Calculated properties

When Nb2Sn3S3Se7 (P3m1, #156) is calculated with r²SCAN+rVV10, the computed band gap is 0.0 eV.

We ran BLYP+D3 on Cd3MgS2Te2 (Pmm2) (+1.6% biaxial strain in the (100) plane) and found that its mean electron mass is 0.11 electron masses.

We ran PBEsol on Ir2CoCuAl2 (P4mm, #99) and found that its density is 12.40 g/cm³, its mean distance to the nearest neighbour is 2.511 Å, its lattice constant a is 2.937 Å, its lattice constant c is 17.42 Å and its mean distance from the Co site to its 14 nearest neighbours is 2.655 Å.

When C6H18B3Cl6N3Si3 (R3c) is calculated with r²SCAN+D3(BJ), the bulk modulus is 10 GPa.

When Ba2La2CuAgO8 (Amm2) is calculated with r2SCAN, the energy of formation is -2.3 eV per atom.

When TaMoRu2Ni2Si6 (Cm) (+3% uniaxial strain along [001]) is calculated with BEEF-vdW, the density of states within about 0.4 eV of the Fermi level is 0.409 states/eV per atom, the energy relative to the unstrained cell is 2.454 meV/atom and the uniaxial stress, positive in tension is 2.019 GPa.

In experiments on Sc2Si2O7 (C2/m), the refractive index is 1.756 (thortveitite, single crystal, at 589 nm, least principal value). We ran PBEsol on thortveitite-type scandium pyrosilicate and found that its lowest optical phonon at the zone centre (negative if imaginary) is 140.3 cm⁻¹, its mean electronic relative permittivity is 3.596 and its long-wavelength refractive index (mean over directions) is 1.896.

We ran HSE06 on BaLaMn2S5 (P4/mmm, #123) (biaxially strained by +0.75% in the (001) plane) and found that its computed band gap is 0.0 eV.

Measurements on As2Se3 (P21/c) find a volume of 25.62 Å³/atom (diffraction). When As2Se3 (arsenic(III) selenide) (Pnma, #62) is calculated with rev-vdW-DF2, the volume is 24 Å³ per atom.

When Se (P21/c) is measured, the volume is 28.47 Å³/atom (173 K, diffraction). When Se (elemental selenium) (C222_1, #20) is calculated with LDA (remark: doubtful: it relaxed to a cell whose proportions differ from the given one's by over 8%), the volume is 25 Å³ per atom.

We ran HSE06+D3(BJ) on C4H6N4O3S2 (P-1) (-1.5% biaxial strain in the (100) plane) (remark: doubtful) and found that its hole mass (harmonic mean over directions) is 6.732 m_e.

When Sn2ZnSSe2 (Cmc21) is calculated with r2SCAN, the energy of formation is -0.5 eV per atom.